Simulation summary

DFT (LDA) gives VMo2Si2 (P4/mbm, no. 127) (+2.4% biaxial strain in the (001) plane, other dimensions held) a density of electronic states g(E) within roughly 0.2 eV on either side of the Fermi level of 0.904 states/eV per atom. DFT-PBEsol gives SnInPd (R3m, no. 160) a density of electronic states g(E) within roughly 0.2 eV on either side of the Fermi level of 0.422 states/eV per atom and a mean Fermi velocity ⟨vF⟩ of 7.592 10⁵ m/s. DFT-r2SCAN predicts that Ag3RuCa2O6 (C2/m, no. 12) has a magnetization M of 0.25 Bohr magnetons per atom. GW (G₀W₀@HSE06) predicts that ZrSn2O6 (P-31m) has a computed lowest direct bandgap of 5.602 eV. SOGGA predicts that Co3GaC (Pm-3m) has a bulk modulus K of 264 GPa. DFT-HSE06 gives Sn3Hg2Pb3S8 (Cm, no. 8) a computed VBM–CBM gap of 0.64 eV. DFT-PBEsol gives SnS (P21/m) (+3% biaxial strain in the (010) plane, other dimensions held) an energy relative to the unstrained structure of 8.564 meV per atom and an average in-plane stress (σxx + σyy)/2 (tensile > 0) of 1.998 GPa. HSEsol gives Cu3TiZr2 (P4/mmm, no. 123) a magnetization M of 0.49 Bohr magnetons per atom. SevenNet-l3i5 (machine-learned potential) predicts that ScNbNi4Al2 (P-6m2) (remark: without LO-TO splitting) has a highest phonon wavenumber at q = 0 (without LO–TO splitting) of 340 cm^-1. SevenNet-l3i5 (machine-learned potential) predicts that Cd3Tm (Pm-3m, no. 221) has a bulk modulus K of 58 GPa. PBEsol+D3(BJ) predicts that Ag (Fm-3m) (+0.75% biaxial strain in the (111) plane) has a density of electronic states g(E) within roughly 0.2 eV on either side of the Fermi level of 0.256 states/eV per atom and a mean Fermi velocity ⟨vF⟩ of 14.35 10⁵ m/s. TPSS gives ZnCd5S3Se3 (P3m1, no. 156) (-1.5% biaxial strain in the (10-10) plane) a me* of 0.12 mₑ. DFT-PBEsol gives Zr2CrHf2Mn (Cmcm) an atomic volume of 18.0 Å³ per atom. DFT-r2SCAN predicts that SnAl2Te (I-42d, no. 122) (remark: doubtful) has a me* of 0.33 mₑ. DFT-PBEsol predicts that AlLiSe2 (I-42d, no. 122) has a formation energy of -1.06 eV atom⁻¹. PBEsol+DMFT gives VNiO4 (P2/c, no. 13) (-0.75% uniaxial strain along [010]) a highest long-lived on-site d-electron moment in the paramagnetic (PM) phase of 0.830 μ_B, a largest instantaneous d-shell magnetic moment of 1.398 μ_B and a quasiparticle mass enhancement factor m*/mb of 2.890. vdW-DF3-opt1 gives C4Cl6 (C2/m) (at 3 GPa) a computed VBM–CBM gap of 3.20 eV. r2SCAN+D3(BJ) gives Bi2Sb2STe5 (P2/m, no. 10) (+1% biaxial strain in the (001) plane) an energy relative to the unstrained structure of 1.456 meV per atom and an average in-plane stress (σxx + σyy)/2 (tensile > 0) of 0.728 GPa. SevenNet-l3i5 (machine-learned potential) gives CoRuSi (P4/nmm, no. 129) a C44 of 53.96 GPa, a Poisson's ratio (Voigt–Reuss–Hill average) of 0.337, an isotropic aggregate VP of 5.220 km s⁻¹, an isotropic aggregate VS of 2.588 km s⁻¹ and a Debye temperature from elastic constants of 372.8 K. r2SCAN+D3(BJ) gives Sc4Bi3S (Cmmm) an atomic volume of 24.2 Å³ per atom. DFT-PBEsol gives AlAu6La2 (P-3m1, no. 164) (-1.6% uniaxial strain along [0001]) (remark: doubtful) an energy relative to the unstrained structure of 0.978 meV per atom. DFT-HSE06 gives ZnLiNaS2 (P3m1, no. 156) (+0.75% biaxial strain in the (0001) plane) a computed VBM–CBM gap of 2.97 eV. Experimentally, unstrained ZnLiNaS2 (alloy, P-3m1) has a band gap of 3.41 eV (UV-Vis transmission). PET-MAD-S 1.6 (machine-learned potential) gives ZnCu2GeS4 (Ama2, no. 40) (-2% biaxial strain in the (001) plane) an energy relative to the unstrained structure of 4.160 meV per atom and an average in-plane stress (σxx + σyy)/2 (tensile > 0) of -1.812 GPa. SOGGA11 gives C6H8Cl6Cu2N4 (P-1, no. 2) (-1.6% biaxial strain in the (001) plane) (remark: not the ground state) a computed VBM–CBM gap of 0.26 eV. DFT-r2SCAN predicts that Al5In2P6As (R3m, no. 160) (-0.75% biaxial strain in the (11-20) plane) has a me* of 0.35 mₑ. DFT-r2SCAN gives PtCo2Nb (P4/mmm, no. 123) (on the lattice of VCo2Pt) a density of electronic states g(E) within roughly 0.2 eV on either side of the Fermi level of 0.298 states/eV per atom, a mean Fermi velocity ⟨vF⟩ of 3.982 10⁵ m/s, a spin polarization around the Fermi energy of -57.37 %, a Hill shear modulus of 168.5 GPa, a polycrystalline Young's modulus (Hill) of 430.5 GPa and a C11 of 521.0 GPa. DFT-HSE06 gives Sc4As2Se3 (C2/m) a lattice constant a of 12.83 Å, a lattice parameter b of 3.894 Å, a c-axis length of 9.682 Å, a crystallographic density Dx of 4.511 g/cm^3, a mean nearest-neighbor separation of 2.629 Å and a ∠(a, c) of the conventional cell of 120.5 deg. DFT-PBEsol gives AgRh2Ge (Fm-3m, no. 225) a density of electronic states g(E) within roughly 0.4 eV on either side of the Fermi level of 0.521 states/eV per atom. DFT-r2SCAN gives CaZrSiGeO7 (P1) (-1.6% biaxial strain in the (001) plane) an atomic volume of 12.8 Å³ per atom. HSE12s gives WTi2B2 (P4/mbm, no. 127) a computed VBM–CBM gap of 0.00 eV. DFT-HSE06 gives scheelite-type ScVO4 (I41/a) an atomic volume of 10.4 Å³ per atom. Experimentally, ScVO4 (I41/amd) has a volume of 11.72 Å³/atom (diffraction). vdW-DF predicts that PtMo2Se2Te4 (P-6m2) has a density of electronic states g(E) within roughly 0.2 eV on either side of the Fermi level of 0.365 states/eV per atom.